As measured, unstrained ZnS (F-43m) has a volume of 19.84 Å³/atom (diffraction). Within PET-MAD-S 1.6 (machine-learned potential), zinc-blende ZnS (space group #216) (+1% axial strain in the [001] direction) is found to have an average volume per atom of 19.6 Å3/atom.